Calculated properties

compound; space group; system; measured; method; average volume per atom [Å³ per atom]
face-centered tetragonal In; -; -; volume 26.14 Å³/atom (diffraction); DFT (LDA); 25.0
CHf2In MAX phase; -; -; -; DFT-PBEsol; 17.2
bcc V; -; -1% (001) biaxial strain; unstrained V (Im-3m): volume 13.83 Å³/atom (298 K, diffraction); PET-MAD-S 1.6 (machine-learned potential); 13.3
Ti-W-Ru compound Ti2WRu3; No. 123; -; -; DFT-PBEsol; 14.2
CdSe (cadmium selenide); No. 225; -; CdSe (P63mc): volume 28.05 Å³/atom (diffraction); AM05; 22.5
Li8OS3; No. 221; -; -; DFT-PBEsol; 13.2
C3NTi4; No. 221; -; -; DFT-PBEsol; 9.7
ordered Al0.5Ga0.5P; No. 115; -; -; GFN1-xTB (tight binding); 21.9